Calculated properties

formula & space group & system & theory & bulk modulus K [GPa] & experiment \\
\hline
Zn$_{3}$Ru$_{2}$ & P4$_{1}$32 & - & SevenNet-l3i5 (machine-learned potential) & 126 & - \\
cubic perovskite MgTiO$_{3}$ & - & - & rigid-ion Morse (force field) & 172 & MgTiO3 (R-3): bulk modulus = 161 GPa (single crystal, high-pressure single-crystal X-ray diffraction) \\
δ-TaN & - & - & PET-OMat-S (machine-learned potential) & 297 & TaN (phase not stated): bulk modulus = 288 GPa \\
Sc$_{4}$CN$_{3}$ & Pm$\bar{3}$m & - & PET-OMat-S (machine-learned potential) & 180 & - \\
Li2BiNbO6 & R-3 & - & PBEsol & 128 & - \\
VNbC$_{2}$ & P4/mmm & constrained to the TaNbC$_{2}$ lattice & PBE & 198 & - \\
AgSe3 & P4/mmm & - & r2SCAN & 41 & - \\
In$_{2}$GaAlS$_{6}$ & P$\bar{6}$m2 & - & SevenNet-l3i5 (machine-learned potential) & 75 & - \\